DFT results

compound & space group & case & theory & result & measured \\
\hline
VHg$_{2}$F$_{6}$ & Imma & - & r2SCAN+U & density 3.01 g/cm³; energy above competing phases 38 meV/atom & - \\
Fe$_{2}$Cu$_{2}$SeS$_{3}$ & C2 & - & r2SCAN+rVV10 & theoretical band gap 0.41 eV & - \\
MoSCl & F$\bar{4}$3m & - & HSE06 hybrid DFT & theoretical least direct gap 1.87 eV & - \\
In$_{4}$Ca & I4/mmm & - & r2SCAN meta-GGA & net magnetic moment 0.00 μB/atom & - \\
BiLi$_{6}$KO$_{6}$ & R$\bar{3}$m & - & DFT (PBE) & volume 11.0 Å³/atom & volume 10.65 Å³/atom (293 K, diffraction) \\
Rh$_{2}$LaB$_{2}$C & I4/mmm & - & r2SCAN meta-GGA & volume 13.0 Å³/atom & - \\
OsTh$_{2}$I$_{2}$ & R$\bar{3}$m & - & HSE06+D3 & density 9.60 g/cm³ & - \\
AlSmO$_{3}$ & Pnma & no spin & DFT (PBE) & bulk modulus 179 GPa & AlSmO3 (perovskite, Pnma): bulk modulus 198 GPa (isotropic aggregate) \\